PET-OMat-S (machine-learned potential) gives monoclinic WRu$_{3}$O$_{8}$ (tungsten ruthenium oxide) (space group P2/m, #10) a volume per atom of 11 Å^3/atom.
rigid-ion Morse (force field) gives monoclinic GeSi$_{3}$O$_{8}$ (space group P2/m, #10) (+2% equibiaxial strain in (010)) a volume per atom of 9 Å^3/atom.
GFN1-xTB (tight binding) predicts that Sn7Ge (space group P-43m) (+1.5% biaxial strain in the (110) plane) has a volume per atom of 33 Å^3/atom.
DFT (PBE) gives trigonal W$_{2}$MoN$_{3}$ (tungsten molybdenum nitride) (space group P3m1, #156) (-1% equibiaxial strain in (0001)) a volume per atom of 12 Å^3/atom.
rigid-ion Morse (force field) gives orthorhombic Mg$_{7}$ZnO$_{8}$ (magnesium zinc oxide) (space group Cmmm, #65) ([100] axis strained uniaxially by -2.25%) a volume per atom of 9 Å^3/atom.
DFT (PBE) gives PtAu (space group R-3m) a volume per atom of 17 Å^3/atom.
DFT (r2SCAN) predicts that cubic Hf$_{3}$GeO$_{8}$ (space group P$\bar{4}$3m, #215) has a volume per atom of 11 Å^3/atom.
rev-vdW-DF2 gives Ge2Ga2Te5 (space group P-3m1) (+1.5% biaxial strain in the (0001) plane) a volume per atom of 27 Å^3/atom.
WC predicts that B1 scandium monosulfide (+2% equibiaxial strain in (001)) has a volume per atom of 18 Å^3/atom. Experiment gives unstrained ScS (Fm-3m) a volume of 17.23 Å³/atom (diffraction).
PET-MAD-S 1.6 (machine-learned potential) predicts that InGaTe3 (space group R32) has a volume per atom of 30 Å^3/atom.
DFT (LDA) predicts that 2H-tungsten disulfide has a volume per atom of 17 Å^3/atom. Experiment gives it a volume of 17.68 Å³/atom (diffraction).
rev-vdW-DF2 gives zinc-blende gallium antimonide (space group F$\bar{4}$3m, #216) ([111] axis strained uniaxially by -3%) a volume per atom of 30 Å^3/atom.